Computed values

| Crystal | Space group | Case | Theory | Cell volume per atom [Å^3/atom] | expt. |
|---|---|---|---|---|---|
| ZrNb3Si4 | Pm | at 2 GPa | DFT (LDA) | 15 | - |
| K3P (potassium phosphide) | #194 | - | DFT-PBE | 36 | - |
| MnS | R-3m | +0.8% biaxial strain in the (0001) plane | SevenNet-0 (machine-learned potential) | 17 | unstrained MnS (F-43m): volume 21.95 Å³/atom (diffraction) |
| WTa3 | P4/mmm | - | EAM (force field) | 17 | - |